formula & space group & system & theory & remark & atomic volume [Å³ per atom] & experiment \\
\hline
CsHBr$_{2}$ & I4/mcm & - & PBEsol & - & 33.5 & - \\
Cd$_{2}$Sr$_{2}$As$_{3}$ & C2/m & - & SevenNet-l3i5 (machine-learned potential) & - & 27.1 & - \\
GaCoY$_{3}$S$_{7}$ & P6$_{3}$ & treated as non-magnetic & PBEsol & - & 19.2 & - \\
Fe$_{5}$Hf & F$\bar{4}$3m & under biaxial strain of -1% in the (001) plane & LDA & - & 11.9 & - \\
Cu$_{4}$Pt$_{5}$Mo & P4/mmm & under biaxial strain of -2% in the (001) plane & SevenNet-0 (machine-learned potential) & - & 14.1 & - \\
Pt$_{7}$Zr$_{4}$Ge$_{6}$ & Im$\bar{3}$m & under 2.5 GPa pressure & r2SCAN & - & 16.7 & - \\
tetragonal Ru$_{2}$Sr$_{3}$O$_{7}$ & - & - & MACE-MPA-0 (machine-learned potential) & - & 13.5 & volume = 12.96 Å³/atom (diffraction) \\
Mg$_{2}$BaSi$_{2}$O$_{7}$ & C2/c & under uniaxial strain of +1% in the [100] direction & rigid-ion Morse (force field) & - & 13.4 & unstrained Mg2BaSi2O7 (C2/c): volume = 13.19 Å³/atom (diffraction) \\
Al7Sb5As2 & R3m & at 4.5 GPa & r2SCAN & - & 25.8 & - \\
Al$_{3}$CuNi$_{2}$ & P3m1 & - & HSE06 & - & 13.0 & - \\
Ni$_{4}$Pd$_{4}$Fe & C2/m & under biaxial strain of -2% in the (100) plane & r2SCAN & - & 12.6 & - \\
GaCrMgO$_{4}$ & Imma & - & PBEsol & not the ground state & 10.1 & - \\